crystal, symmetry, system, theory, remark, result, experiment
Cd₂LaAuTe₄, "P2/m, no. 10", -, PET-OMat-S (machine-learned potential), without LO-TO splitting, maximum zone-center phonon frequency (no LO-TO splitting) 148 cm⁻¹, -
GeBi₄S₇, "Cm, no. 8", -, LDA, doubtful: it includes the strain energy of another functional's geometry, ΔHf -0.48 eV per atom, -
Ba₂SrI₆, "P6̄2m, no. 189", "+1.6% uniaxial strain along [11-20], other dimensions held", vdW-DF-cx, -, elastic strain energy 1.430 meV atom⁻¹; uniaxial stress (tension positive) 0.697 GPa, -
AgCuAlInS4, I-4, -, r²SCAN, -, calculated density 4.339 g/cc; mean nearest-neighbour (NN) spacing 2.335 Å; lattice constant a 5.501 Å; unit cell dimension c 11.17 Å; S-site bond length averaged over the 4 nearest neighbours 2.399 Å, -
TaWIrRh₅, "Amm2, no. 38", -, r²SCAN+rVV10, -, average volume per atom 14.2 A^3/atom, -
AuIF₆, "Immm, no. 71", -, vdW-DF3-opt2, -, ΔHf -1.24 eV per atom, -
NbAu6Zn, P4/mmm, -, HSE06, without LO-TO splitting, maximum zone-center phonon frequency (no LO-TO splitting) 160 cm⁻¹, -
DyHgPb, "F4̄3m, no. 216", -, LDA, -, electronic density of states near the Fermi level (within about 0.2 eV) 6.206 states/eV per atom; average Fermi velocity 0.449 10⁵ m/s; degree of spin polarisation around EF -92.90 %; highest spin moment of any atom 4.481 Bohr magnetons, -
ScHfGa, "P4/nmm, no. 129", -, PET-MAD-S 1.6 (machine-learned potential), -, average volume per atom 21.2 A^3/atom, -
Zr₃Ir, "Pm3̄n, no. 223", -, r²SCAN, -, ΔHf -0.49 eV per atom, -
VH₄, "C2/c, no. 15", on the lattice of SnH4, LDA, -, magnetic moment 0.20 μ_B/atom, -
CeMn3B2, P6/mmm, -, PET-OMat-S (machine-learned potential), -, Voigt–Reuss–Hill shear modulus 77.67 GPa; E_VRH 199.0 GPa; elastic constant C11 236.6 GPa; elastic constant C12 136.1 GPa; elastic constant C13 87.24 GPa; elastic constant C33 267.9 GPa, -
ZrNiGe, "P4/nmm, no. 129", at 15 GPa, r²SCAN, -, average volume per atom 14.6 A^3/atom, -
NbMoCo, "Cm, no. 8", -, MS1, -, electronic density of states near the Fermi level (within about 0.4 eV) 0.962 states/eV per atom, -
Ca₂Si₃O₈, "C2/m, no. 12", +0.5% biaxial strain in the (001) plane, r²SCAN, -, "median optical transition energy 13.12 eV; elastic strain energy 0.288 meV atom⁻¹; average in-plane normal stress (+ tensile, − compressive) 1.204 GPa", -
Ga₄Al₂N₅P, "Cm, no. 8", at 4 GPa, r²SCAN, -, average volume per atom 12.1 A^3/atom, -
CoCu₂, "P3̄m1, no. 164", +3% biaxial strain in the (0001) plane, PET-OMat-S (machine-learned potential), -, average volume per atom 11.9 A^3/atom, -
BaCuAg₂In, "I4mm, no. 107", -, r²SCAN, -, lattice constant a 4.951 Å; unit cell dimension c 9.935 Å; calculated density 7.246 g/cc; mean nearest-neighbour (NN) spacing 2.812 Å; shortest Cu nearest-neighbour distance 2.632 Å; maximum distance from Cu to its first-shell neighbors 2.668 Å, -
PdNi₂SnIn₆, "Pm, no. 6", -, SevenNet-0 (machine-learned potential), doubtful: it relaxed to a cell whose proportions differ from the given one's by over 8%, lowest Γ-point phonon frequency excluding acoustic modes (imaginary reported as negative) 39.80 cm⁻¹, -
RhCo₇, "Fm3̄m, no. 225", -, PET-OMat-S (machine-learned potential), -, lowest Γ-point phonon frequency excluding acoustic modes (imaginary reported as negative) 96.90 cm⁻¹, -
TiBrI2, Ama2, -, M06-SX, -, highest spin moment of any atom 0.954 Bohr magnetons, -
NbRu₅PtAl₅, "I4̄m2, no. 119", -, PBEsol, without LO-TO splitting, maximum zone-center phonon frequency (no LO-TO splitting) 379 cm⁻¹, -
Ta₈Re, "I4/mmm, no. 139", -, SevenNet-l3i5 (machine-learned potential), -, K0 216 GPa, -
Sc2Se2Te, Immm, -1% biaxial strain in the (001) plane, PBEsol, -, "elastic strain energy 2.047 meV atom⁻¹; average in-plane normal stress (+ tensile, − compressive) -1.292 GPa", -
Si₇C₅Ge₂, "R3m, no. 160", at 1 GPa, r²SCAN+rVV10, -, lattice constant a 3.019 Å; unit cell dimension c 69.63 Å; calculated density 3.643 g/cc; mean nearest-neighbour (NN) spacing 1.953 Å; shortest C nearest-neighbour distance 1.853 Å; maximum distance from C to its first-shell neighbors 1.902 Å, -
CsVCl3, P63/mmc, +1.5% biaxial strain in the (0001) plane, AM05+U+SOC, doubtful, magnetic moment 0.60 μ_B/atom, -
CS₂, "P6₃/mmc, no. 194", at 1.5 GPa, HSE06+D3(BJ), -, electronic density of states near the Fermi level (within about 0.2 eV) 0.427 states/eV per atom, -
B20-type RhGe, -, -, PBEsol, -, average volume per atom 14.4 A^3/atom, RhGe (Pnma): volume 15.01 Å³/atom (diffraction)
SiBr4, I-43m, -, rev-vdW-DF2, -, median optical transition energy 8.027 eV, -
SrAu5Zn, I-4m2, -, TASK, "doubtful: the k-mesh, or the interpolation on it, may be too coarse", electronic density of states near the Fermi level (within about 0.2 eV) 0.309 states/eV per atom, -
C₁₀H₈Br₂Fe, "P2₁, no. 4", -, r²SCAN+D3(BJ), -, lowest Γ-point phonon frequency excluding acoustic modes (imaginary reported as negative) 28.22 cm⁻¹, -
NiAg₄, "I4/mmm, no. 139", -, EAM (force field), -, average volume per atom 16.1 A^3/atom, -